Ti2Mo (I4/mmm)
functional: PET-OMAD-S (machine-learned potential)
volume per atom: 16 Å³/atom

Ga₃NAs₂ (#156)
functional: GGA-PBEsol
volume per atom: 19 Å³/atom

RuLa₂Ba (#160)
functional: r2SCAN meta-GGA
volume per atom: 39 Å³/atom

Al₄In₄PAs₇ (#160)
functional: GGA-PBEsol
volume per atom: 25 Å³/atom

GaInAs₂ (#8)
functional: DFT-LDA
volume per atom: 25 Å³/atom

MoVNb (#156)
functional: r2SCAN+SOC
volume per atom: 16 Å³/atom

NaCl-type strontium oxide, uniaxial [110] strain of +0.5%
functional: rigid-ion Morse (force field)
volume per atom: 17 Å³/atom
measured: unstrained SrO (Fm-3m): volume = 14.99 Å³/atom (diffraction)

BaSnF₆ (barium hexafluorostannate) (#225)
functional: SCAN+rVV10
volume per atom: 23 Å³/atom

CuMoTiHf (#99)
functional: vdW-DF3-opt2
volume per atom: 16 Å³/atom

Mg2HfZrPt4 (P4/mmm)
functional: DFT-LDA
volume per atom: 17 Å³/atom

In₃Al₃Fe₄Mn₂ (#139)
functional: r2SCAN+rVV10
volume per atom: 15 Å³/atom

thortveitite-type scandium disilicate, pressurized to 6 GPa
functional: GGA-PBEsol
volume per atom: 11 Å³/atom
measured: Sc2Si2O7 (C2/m) at ambient pressure: volume = 11.47 Å³/atom (diffraction)

2H-tungsten diselenide, (0001) in-plane biaxial strain of +3%
functional: GFN1-xTB (tight binding)
volume per atom: 20 Å³/atom
measured: unstrained WSe2 (P63/mmc): volume = 20.26 Å³/atom (diffraction)

Al₄NiRhRu₂ (#25), uniaxial [100] strain of -2%
functional: r2SCAN meta-GGA
volume per atom: 13 Å³/atom

Hf₂YN₃ (#164)
functional: r2SCAN+SOC
volume per atom: 12 Å³/atom

Zr₂Hg₃Cs₂S₈ (#2)
functional: MACE-MPA-0 (machine-learned potential)
volume per atom: 33 Å³/atom